Simulation summary

* ScInTe₂ [P-6m2], (4,4) superlattice: optPBE-vdW volume 30.7 Å³/atom
* BaAuP [I-4m2]: PBEsol volume 24.8 Å³/atom
* Zr₄CuAs [P4/mcc]: r2SCAN volume 19.5 Å³/atom
* cubic antiperovskite Sr3SiO [Pm-3m]: MACE-MPA-0 (machine-learned potential) volume 25.7 Å³/atom; vs experiment: Sr3SiO (Pnma): volume = 25.54 Å³/atom (diffraction)
* Sr2Ag2PBi [P3m1]: OFR2 volume 26.1 Å³/atom
* BaCaCuZn4Ge3 [P-4m2], 2 + 2 superlattice: PET-OMAD-S (machine-learned potential) volume 19.2 Å³/atom
* Zn₂Cd₂SSeTe₂ [P-4], (2,2) superlattice: r2SCAN volume 27.6 Å³/atom
* MgLa₂CoCd [P4/mmm]: PET-OMat-S (machine-learned potential) volume 28.1 Å³/atom
* Ba₄Sr₆PdPt [Pmmn], (2,2) superlattice: r2SCAN volume 50.9 Å³/atom
* cubic perovskite BaNbO3 [Pm-3m]: r2SCAN volume 13.8 Å³/atom; vs experiment: volume = 13.18 Å³/atom (diffraction)
* MnPtSe₂S₂ [Cm], (1,1) superlattice: rev-vdW-DF2 volume 19.0 Å³/atom
* LaRuIrAsSi [P4mm], (2,2) superlattice: PBEsol volume 17.7 Å³/atom